Calculated properties

## tetragonal Si$_{2}$Bi$_{2}$O in No. 139, at 2 GPa
PBE+D3(BJ) results
density of states within about 0.2 eV of the Fermi level: 0.363 states/eV per atom

## tetragonal ordered AlP$_{0.5}$As$_{0.5}$ in No. 115, -1.2% biaxial strain in the (001) plane
DFT-PBE results
energy relative to the unstrained cell: 2.426 meV/atom
mean in-plane stress, positive in tension: -1.466 GPa

## In3GaP4 in Amm2, -0.75% biaxial strain in the (001) plane
GLLB-SC results
hole mass (harmonic mean over directions): 0.210 m_e

## 3C-Ag, -2% uniaxial strain along [001]
SCC-DFTB (tight binding) results
volume: 19.2 Å³ per atom
measured: unstrained Ag (Fm-3m): volume = 17.05 Å³/atom (293 K, diffraction)

## WReO6, sheet, +2.4% biaxial strain in its plane
DFT-r2SCAN results
remark: doubtful
work function: 5.73 eV

## orthorhombic CuInPI in No. 24
DFT-PBEsol results
volume: 26.3 Å³ per atom

## BiSb in Fm-3m
MS2 results
formation energy: 0.02 eV per atom

## monoclinic MgZn$_{2}$O$_{3}$ in No. 5
MACE-MPA-0 (machine-learned potential) results
formation energy: -1.97 eV per atom